DFT results

## Zr5Nb3Pd2 [No. 38]
PBEsol results
mass per unit volume: 8.263 g/cc
average nearest-neighbor distance: 2.858 Å
unit-cell edge length a: 3.893 Å
b-axis length: 4.411 Å
cell length c: 22.18 Å
mean bond length at the Nb site for 14-fold coordination: 3.170 Å

## FeCo4Ga3 [No. 123]
MACE-MPA-0 (machine-learned potential) results
V/N: 11.9 A^3/atom

## AcHgO6I [P312], -1.5% biaxial strain in the (0001) plane
r2SCAN results
unit-cell edge length a: 5.559 Å
cell length c: 5.220 Å
mass per unit volume: 7.731 g/cc
average nearest-neighbor distance: 2.004 Å
min. Hg–1NN distance: 2.326 Å
longest Hg–neighbour distance in the first coordination sphere: 2.326 Å

## Li3YP2 [No. 164]
PBEsol results
remark: doubtful: the gap is so narrow that the bands may be crossed or inverted
calculated band gap: 0.11 eV

## ZnAl2SnO6 [P-3m1], +0.8% biaxial strain in the (0001) plane
HSE06+D3(BJ) results
calculated band gap: 0.47 eV

## AuBGeO4 [I-4], on the lattice of AgBGeO4
r2SCAN0 results
calculated band gap: 3.01 eV

## YZr2N3 [I4/mmm], -0.5% biaxial strain in the (001) plane
PBEsol results
V/N: 12.4 A^3/atom

## MoRuRhPt [No. 47]
PBEsol results
E_f: -0.19 eV per atom

## ordered InAs0.8Sb0.2 [No. 119], uniaxial strain ε = +0.8% along [001]
HISS+SOC results
V/N: 29.1 A^3/atom

## BaPtWO6 [No. 149]
PET-OMat-S (machine-learned potential) results
bulk elastic modulus: 87 GPa

## HfReB2 [No. 38]
rSCAN results
near-Fermi-level density of states (DOS, window half-width ≈ 0.2 eV): 0.404 states/eV per atom
⟨vF⟩: 4.630 10⁵ m/s

## ScY4N5 [I4/m], on the lattice of ScIn4N5
r2SCAN results
calculated Eg (direct): 0.612 eV

## Ag3ZnAl6 [P-3m1]
WC results
calculated band gap: 0.00 eV

## Hf2Ta3MoC6 [No. 164]
r2SCAN results
calculated band gap: 0.00 eV

## K2MgSiS4 [No. 121]
r2SCAN+D3(BJ)-ATM results
V/N: 22.9 A^3/atom

## RhCu2In [No. 123], uniaxial strain ε = +1.2% along [001]
r2SCAN results
average transverse strain: -0.371 %

## RbMgAs [No. 129]
PBEsol results
harmonic average of the effective mass of holes over crystal directions: 0.591 m₀
Voigt–Reuss–Hill shear modulus: 17.48 GPa
Young's modulus (Voigt–Reuss–Hill average): 42.74 GPa
elastic stiffness coefficient c11: 64.91 GPa
elastic stiffness coefficient c12: 8.47 GPa

## Ba2MgInAu4Zn4 [No. 12]
r2SCAN results
mean bond length at the Mg site for 12-fold coordination: 2.959 Å
mean bond length at the In site for 12-fold coordination: 2.981 Å

## HfMoGe [Pnma], +4.5% biaxial strain in the (100) plane
r2SCAN results
longest Mo–neighbour distance in the first coordination sphere: 2.785 Å
(100) out-of-plane strain: -3.450 %

## HfAg2In [No. 225]
PET-OMAD-S (machine-learned potential) results
lowest q = 0 optical phonon frequency ν_opt (minus sign if imaginary): 110.7 cm⁻¹

## AuPd3 [Pmm2]
HSE12s results
calculated band gap: 0.00 eV

## Mo3Pt [No. 10]
r2SCAN results
V/N: 15.5 A^3/atom
expt.: Mo3Pt (Pm-3n): volume = 15.50 Å³/atom (diffraction)

## La2Pd2PBiO2 [P4mm]
optB88-vdW results
near-Fermi-level density of states (DOS, window half-width ≈ 0.2 eV): 0.511 states/eV per atom

## HfSn4Se10 [No. 164]
r2SCAN+rVV10 results
V/N: 26.1 A^3/atom